Simulation summary

[DFT-PBE] rock-salt SnS (Fm3̄m, #225), -1% isotropic strain within the (001) plane: V/N = 24.5 Å3/atom [expt.: unstrained SnS (Fm-3m): volume 24.39 Å³/atom (diffraction)]
[PET-OMat-S (machine-learned potential)] HfSi₃O₈ (C2/m, #12): V/N = 9.1 Å3/atom
[DFT-PBEsol] Mg2Cd3O5 (I-4m2): V/N = 14.4 Å3/atom
[DFT-PBE] AlRhCu₂ (P4/mmm, #123): V/N = 12.9 Å3/atom